Within r2SCAN, Mn substituting for Cu in Sr2Cu2CoO2Se2 [I4/mmm] (1 in 8) is found to have an electronic density of states near the Fermi level (within about 0.4 eV) of 0.096 states/eV per atom, a spin polarization near E_F of -69.98 %, a total magnetic moment per cell of 12.12 μB and a maximum local spin moment of 4.195 μB.

Within HSE06, neutral Tl on the Lu site (Tl_Lu) (8-fold site) in Lu₅Tl₃ [P6₃/mcm] (simulation box of 32 atoms) is found to have an electronic density of states near the Fermi level (within about 0.4 eV) of 0.670 states/eV per atom.

The (100) surface of CoNi2Al4 [C2/m] (4.4 Å film) was studied in vdW-DF3-opt2, where its electronic density of states near the Fermi level (within about 0.2 eV) equals 0.459 states/eV per atom.

MgSnPAs [Cc] was studied in SevenNet-0+D3(BJ) (machine-learned potential), where its volume equals 26 Å³/atom.

Within MACE-MPA-0 (machine-learned potential), NiSnSb (0001) [R3̄m] (thickness t = 7.0 Å) is found to have a surface energy σ of 0.3 J m-2.

Within rMS-RPBEl, a neutral As vacancy (V_As) in Sc₅Pd₂As [Fmmm] (simulation box of 32 atoms) is found to have an electronic density of states near the Fermi level (within about 0.4 eV) of 0.906 states/eV per atom.

The (010) surface of Ni3Cu [C2/m] (4.9 Å film) was studied in PBEsol, where its workfunction equals 4.6 eV.

Substitutional Nb on the Zn site (Nb_Zn) in ZnO₂ [Pa3̄] (on 1 of 8 sublattice sites) was studied in r2SCAN, where its computed maximum gap around the Fermi energy equals 1.345 eV and its computed HOMO-LUMO energy gap ΔE_HL equals 0.270 eV. When ZnO2 (Pa-3) is measured, the band gap is 4.6 eV (nanostructure, optical absorption).

Heusler NbCo₂Al was studied in PBEsol, where its electronic density of states near the Fermi level (within about 0.4 eV) equals 0.524 states/eV per atom and its maximum local spin moment equals 1.009 μB. Measurements on it find an ordered moment of 0.67 μB (for Co).

A neutral Se vacancy (V_Se) (site 4 of 6) in Hg₄SiSe₆ [Cc] (44-atom cell, chemical potentials of the pure elements) was studied in PBEsol, where its E_f equals 1.3 eV.

Within r2SCAN+rVV10, neutral Hf on the Co site (Hf_Co) (site 2 of 3) in Hf₃FeCo₂ [P3̄m1] (simulation box of 36 atoms) is found to have an electronic density of states near the Fermi level (within about 0.4 eV) of 0.530 states/eV per atom, a spin polarization near E_F of 39.55 %, a total magnetic moment per cell of 13.75 μB and a maximum local spin moment of 1.323 μB.

Within PBEsol, CrTaC2 [P4/mmm] is found to have a B_0 of 284 GPa.

A neutral N vacancy (V_N) (next to 3 Mo and 3 Nb) in Nb₂MoCrN₄ [Pm] (simulation box of 32 atoms) was studied in HSE12, where its total magnetic moment per cell equals 1.213 μB and its maximum local spin moment equals 2.568 μB.

Within r2SCAN, a thin film exposing the (001) face of Ni₄Au₂Sn₇ (approximately 8 Å thick, indexed in the ordered unit cell, with Pb on the outermost Sn sites) is found to have a computed energy gap of 0.0 eV.

A thin film exposing the (110) face of CaLaPdAu (roughly 10 angstroms thick) was studied in HSE06, where its computed energy gap equals 0.0 eV.

Within r2SCAN+SOC, substitutional I on the Se site (I_Se) in Hf₆FeSe₂ [P31m] (on 1 of 6 sublattice sites) is found to have an electronic density of states near the Fermi level (within about 0.4 eV) of 0.627 states/eV per atom.